NaMgCrF6 (P321) / PBE+U / formation energy per atom: -3.3 eV atom⁻¹
AlBAs2 (P-6m2) / PBE+D3(BJ) / average volume per atom: 21 Å^3/atom
WMoSSe3 (P3m1), applied [1-100]–[11-20] shear of +3% / GFN1-xTB (tight binding) (remark: doubtful) / conduction-band effective mass: 0.90 m0
Ta2Nb2CN3 (I4/mmm), at 10 GPa / DFT (r2SCAN) / average volume per atom: 11 Å^3/atom
Pb2CdCl6 (I4/mmm) / HSE06@PBE / calculated energy gap: 3.3 eV
HfSn3O8 (Cmmm) / SevenNet-l3i5 (machine-learned potential) / average volume per atom: 13 Å^3/atom
WSSe, sheet, -1.2% biaxial strain in its plane / DFT (r2SCAN) (remark: without LO-TO splitting) / maximum zone-center phonon frequency (no LO-TO splitting): 424 cm-1
10H-ZnS (P63mc), at 1.5 GPa / DFT (PBE) / conduction-band effective mass: 0.17 m0 [lab value: ZnS (F-43m) at ambient pressure: electron mass 0.2 m_e (infrared cyclotron resonance in pulsed fields)]
CaY2Ta2O9 (I4/mmm), 4 GPa / DFT (r2SCAN) / conduction-band effective mass: 0.44 m0
AgCuGa2Se4 (I-4), biaxial ε∥ = -1%, (001) plane / DFT (PBEsol) / E_strained − E_unstrained: 1.002 meV/atom / average in-plane normal stress (+ tensile, − compressive): -0.691 GPa
ZrMoN2 (R-3m), 10 GPa / WC / calculated energy gap: 0.0 eV
Co2HfWO8 (Amm2) / DFT (PBE) (remark: not the ground state) / formation energy per atom: -1.7 eV atom⁻¹